Calculated properties

Compound  Space group  System  Method  Remark  Atomic volume [Å^3/atom]  experiment
W4Se5Te3  P3m1  +1.5% biaxial strain in the (0001) plane  PET-MAD-S 1.6+D3(BJ) (machine-learned potential)  -  22.9  -
In2VPO8  Amm2  +1.2% biaxial strain in the (001) plane  PET-OMAD-S (machine-learned potential)  -  13.1  -
In  #229  -  PET-OMat-S (machine-learned potential)  -  27.7  In (I4/mmm): volume = 25.49 Å³/atom (diffraction)
Ce2SrPbO6  #146  -2% biaxial strain in the (11-20) plane  PBEsol  -  15.8  -
alpha-quartz SiO2  -  +0.75% biaxial strain in the (0001) plane  PBE+D3(BJ)  -  12.3  unstrained SiO2 (P3121): volume = 12.58 Å³/atom (diffraction)
GaHF  #216  at 12 GPa  MACE-MPA-0 (machine-learned potential)  -  11.2  -
TaNb2P3  #71  -  PBE  -  16.5  -
BiCrO3  #99  -  PBEsol  not the ground state  11.8  BiCrO3 (C2/c): volume = 11.77 Å³/atom (80 K, diffraction)
LuTaO4  #115  at 15 GPa  PBEsol  -  10.3  LuTaO4 (P2/c) at ambient pressure: volume = 11.92 Å³/atom (diffraction)
TiS2  #164  -  PBE+D3(BJ)  -  17.9  volume = 19.14 Å³/atom (diffraction)
ordered Zr0.25Ti0.75O2  #115  -  PET-OMAD-S (machine-learned potential)  -  12.0  -
Ni3Au5  #99  -  PET-OMat-S (machine-learned potential)  -  15.2  -
InGaNSb  #160  -  PBEsol  -  21.4  -
ordered YSc0.5In0.5N2  #160  +1% biaxial strain in the (11-20) plane  PBE  -  13.7  -
TeTiO4  Cmmm  -  PBEsol  -  12.2  -
MgSnZn2O4  #12  -  PBE+D3(BJ)  -  11.8  -